First-principles data

- MgO8W2Zn (#3): DFT-PBE lattice parameter along the a axis 4.738 Å, b-axis length 5.780 Å, c-axis length 4.982 Å
- BiGa3InPSb2 (#8): PET-OMAD-S (machine-learned potential) polycrystalline shear modulus in the Voigt-Reuss-Hill approximation 22.85 GPa, VRH Young's modulus 59.37 GPa, highest phonon frequency at q = 0 for the cell used in the calculation 294.5 1/cm, excess enthalpy over a mechanical mixture of R3m InGa3PSb3 and R3m InGa3PBi3 3.777 meV/atom, VRH Poisson's ratio 0.299, polycrystalline P-wave velocity 3.669 km/s
- (111) F2Pb surface (#225), 10.4 Å thick film: rSCAN VBM depth below vacuum 7.06 eV
- ordered Sc0.6In0.4N (#12), Pb_In, 1 of 6 replaced: LAK (remark: doubtful: it includes the strain energy of another functional's geometry) substitution energy 3.03 eV
- TiNbRu2 (Fm-3m), (110) surface, 8.7 Å film: DFT (r2SCAN) WF 4.52 eV
- GeHf3O8 (#215): GLLB-SC theoretical largest E_g near the Fermi energy 7.435 eV, theoretical HOMO-LUMO energy gap ΔE_HL 7.435 eV
- Sn5GeSi10 (P2): DFT (r2SCAN) theoretical HOMO-LUMO energy gap ΔE_HL 0.157 eV
- (100) ordered Sc0.5In0.5N surface (#12), 9.7 Å thick film: DFT-PBEsol specific surface energy 2.16 J m-2
- gamma-CuTi-type AgZr: DFT (r2SCAN) lattice parameter along the a axis 3.484 Å, c-axis length 6.590 Å; vs lab value: a = 3.471, c = 6.603 Å (B11)
- K2NiF4-type CdCl4Cs2: PET-OMat-S (machine-learned potential) volume 35.5 Å³ per atom; vs lab value: volume 33.36 Å³/atom (diffraction)
- BiMn6Sn (#187), neutral Vac_Mn (10-fold site), 24-atom supercell, elemental reference states: PET-OMat-S (machine-learned potential) energy of formation 1.05 eV
- Al4CuRu (#166), neutral Vac_Ru, 24-atom host supercell: DFT-PBE density of electronic states g(E) within roughly 0.4 eV on either side of the Fermi level 0.391 states/eV per atom